DFT results

| Compound | Symmetry | Theory | Result | expt. |
|---|---|---|---|---|
| Rb2MgI2Cl2 | I4/mmm | HSE06 | calculated least direct gap 4.65 eV | - |
| Ag$_{7}$CdGdSe$_{8}$Sn$_{3}$Te$_{4}$ | P1 | HSE06 | calculated least direct gap 0.59 eV | - |
| Ca2Al2SiO7 | Cc | HSE06 | calculated least direct gap 5.69 eV | - |
| stannite-type Cu$_{2}$HgSe$_{4}$Sn | - | HSE06 | calculated least direct gap 0.30 eV; calculated band gap with spin-orbit coupling 0.22 eV | band gap = 0.17 eV (stannite, 300 K, direct), band gap = 0.17 eV (tetragonal) |
| InO$_{3}$Y | Pnma | r²SCANh | calculated least direct gap 4.27 eV; calculated band gap with spin-orbit coupling 4.27 eV; density 6.52 g/cm³; energy above competing phases 42 meV/atom | InO3Y (P63cm): band gap = 3.8 eV (powder, diffuse reflectance edge) |
| Cd$_{2}$Te$_{3}$Zn | Cc | HSE06 | calculated least direct gap 1.76 eV | - |
| MgBeF4 | I-4 | HSE06 | calculated least direct gap 9.00 eV; density 1.51 g/cm³; energy above competing phases 62 meV/atom | - |
| Ga5SbAs4 | P21 | HSE06 | calculated least direct gap 1.28 eV; calculated band gap with spin-orbit coupling 1.13 eV | - |
| Ag$_{2}$HgS$_{3}$SnTe | Cm | HSE06 | calculated least direct gap 0.66 eV | - |
| O$_{4}$SeZn | I$\bar{4}$ | HSE06 | calculated least direct gap 5.75 eV; calculated band gap with spin-orbit coupling 5.27 eV | - |
| ZnInAlO4 | P2/m | HSE06 | calculated least direct gap 3.99 eV | - |
| InAl3Sb4 | Pmn21 | HSE06+D3 | calculated least direct gap 1.51 eV; calculated band gap with spin-orbit coupling 1.19 eV; density 4.84 g/cm³; energy above competing phases 9 meV/atom | - |
| alpha-BaZn2As2 | Pnma | HSE06 | calculated least direct gap 0.76 eV; calculated band gap with spin-orbit coupling 0.70 eV | BaZn2As2 (tetragonal ThCr2Si2-type (beta), I4/mmm): band gap = 0.23 eV (ceramic, four-probe dc conductivity) |
| BNa$_{3}$O$_{3}$ | P6$_{3}$/m | HSE06 | calculated least direct gap 4.38 eV; density 2.48 g/cm³; energy above competing phases 33 meV/atom | - |
| Gd2VO2Se2 | R-3m | HSE06 | calculated least direct gap 2.79 eV; calculated band gap with spin-orbit coupling 2.59 eV | - |
| O$_{6}$ThZr$_{2}$ | P$\bar{1}$ | HSE06 | calculated least direct gap 5.58 eV | - |
| BiAl2O3F3 | Pnma | HSE06 | calculated least direct gap 4.01 eV | - |
| Al$_{2}$F$_{14}$NiZn$_{2}$ | P$\bar{3}$ | HSE06 | calculated least direct gap 3.37 eV | - |
| MgO$_{5}$Sn$_{2}$ | Cmcm | HSE06 | calculated least direct gap 3.84 eV; calculated band gap with spin-orbit coupling 3.67 eV; density 5.49 g/cm³; energy above competing phases 46 meV/atom | - |
| MgZnBe2Te4 | I-4 | HSEsol | calculated least direct gap 2.71 eV; density 4.96 g/cm³; energy above competing phases 31 meV/atom | - |
| AgCl$_{2}$S$_{4}$Sc$_{3}$ | P1 | HSE06 | calculated least direct gap 2.76 eV; calculated band gap with spin-orbit coupling 2.58 eV | - |
| SrCa2WO6 | R3 | HSE06 | calculated least direct gap 4.85 eV; density 5.47 g/cm³; energy above competing phases 35 meV/atom | - |
| AgAlCs$_{2}$F$_{6}$ | Fm$\bar{3}$m | HSE06 | calculated least direct gap 5.72 eV | - |
| Cu2CdSiS4 | P-1 | HSE06 | calculated least direct gap 2.39 eV | Cu2CdSiS4 (orthorhombic, Pmn21): band gap = 2.45 eV |
| AlBr$_{6}$La | Pnna | HSE06 | calculated least direct gap 4.92 eV | - |
| Ba2BiAlO6 | P63mc | HSE06 | calculated least direct gap 1.91 eV; calculated band gap with spin-orbit coupling 1.95 eV | - |
| BaZr4N6 | P21/m | r2SCAN | calculated least direct gap 2.07 eV | - |
| Li$_{4}$P$_{2}$Se$_{6}$ | P$\bar{3}$1m | HSE06 | calculated least direct gap 2.44 eV; calculated band gap with spin-orbit coupling 2.38 eV; density 3.83 g/cm³; energy above competing phases 8 meV/atom | - |
| NaO$_{3}$Re | P2$_{1}$/m | HSE06 | calculated least direct gap 1.05 eV; density 7.72 g/cm³; energy above competing phases 77 meV/atom | - |
| double perovskite GeLa$_{2}$MgO$_{6}$ | - | HSE06 | calculated least direct gap 6.24 eV; density 6.69 g/cm³; energy above competing phases 3 meV/atom | - |
| As$_{3}$Au$_{2}$ | C2/m | r2SCAN | calculated least direct gap 0.38 eV | - |
| Mg$_{3}$Se$_{2}$Te | P$\bar{3}$m1 | r2SCAN | calculated least direct gap 2.06 eV | - |